[DFT (PBEsol)] Ca3BN3 (space group P4/mmm), -2.4% biaxial strain in the (001) plane: volume = 13.8 Å³ per atom [experiment: unstrained Ca3BN3 (P4/mmm): volume = 14.78 Å³/atom (diffraction)]
[DFT (PBE)] InAl2P2Sb (space group I-4m2): volume = 25.7 Å³ per atom
[DFT-LDA] silver bismuth sulfide AgBiS2 (space group R-3m): volume = 20.6 Å³ per atom [experiment: AgBiS2 (P-3m1): volume = 22.79 Å³/atom (diffraction)]
[DFT-LDA] osbornite (TiN): volume = 9.1 Å³ per atom [experiment: volume = 9.49 Å³/atom (diffraction)]